Simulation summary

Q: What does DFT (PBE) give for MnFe3 (No. 12) (ε_biax = -1% in the (001) plane) (remark: doubtful)?
A: The density of states within about 0.2 eV of the Fermi energy is 1.376 states/eV per atom, the mean Fermi speed is 2.530 10⁵ m/s, the spin polarization near the Fermi level is 10.04 %, the maximum local spin moment is 1.771 Bohr magnetons, the strain energy E_s is 2.452 meV atom⁻¹ and the mean in-plane stress (negative in compression) is -3.434 GPa.

Q: What does DFT (PBEsol) give for BaAl4 (No. 139) (P = 4 GPa)?
A: The density of states within about 0.2 eV of the Fermi energy is 0.256 states/eV per atom.

Q: What does rSCAN give for NiPt (No. 44)?
A: The density of states within about 0.2 eV of the Fermi energy is 0.998 states/eV per atom, the spin polarization near the Fermi level is -62.50 % and the maximum local spin moment is 0.940 Bohr magnetons.
In experiments on Ni0.5Pt0.5 (alloy, Fm-3m), the ordered moment is 0.28 μB (for Ni, magnetic diffuse neutron scattering).

Q: What does revTPSS give for WC-type ZrTe (remark: doubtful)?
A: The density of states within about 0.2 eV of the Fermi energy is 0.124 states/eV per atom.

Task: estimate the PBE+rVV10L result for SnGe7 (No. 8) (P = 2 GPa).
Answer: density of states within about 0.2 eV of the Fermi energy 0.035 states/eV per atom

Task: estimate the PW91 result for HfV3N4 (R-3m).
Answer: density of states within about 0.2 eV of the Fermi energy 0.700 states/eV per atom

Task: estimate the DFT (PBEsol) result for MnVAs2 (P-3m1).
Answer: density of states within about 0.2 eV of the Fermi energy 0.761 states/eV per atom, mean Fermi speed 2.598 10⁵ m/s, spin polarization near the Fermi level -16.80 % and maximum local spin moment 2.771 Bohr magnetons

Task: estimate the DFT (PBE) result for TaW2Mo (No. 10) (ε_biax = +1.5% in the (001) plane).
Answer: density of states within about 0.2 eV of the Fermi energy 0.397 states/eV per atom and mean Fermi speed 7.368 10⁵ m/s

Task: estimate the DFT (PBE) result for NiCu2Zn (P4/mmm) (+1.5% uniaxial strain along [001]).
Answer: density of states within about 0.2 eV of the Fermi energy 0.300 states/eV per atom, strain energy E_s 0.969 meV atom⁻¹ and stress along the uniaxial loading direction (positive for tension) 1.698 GPa

Task: estimate the PBE+D3(BJ) result for SbNbAs2Br2 (P-6m2).
Answer: density of states within about 0.2 eV of the Fermi energy 0.710 states/eV per atom

Q: What does DFT-LDA give for Cu2SeCl2 (Pmmm)?
A: The density of states within about 0.2 eV of the Fermi energy is 0.773 states/eV per atom.

Task: estimate the DFT (PBE) result for Ti2Mo3Ni (No. 8) (P = 3 GPa).
Answer: density of states within about 0.2 eV of the Fermi energy 1.134 states/eV per atom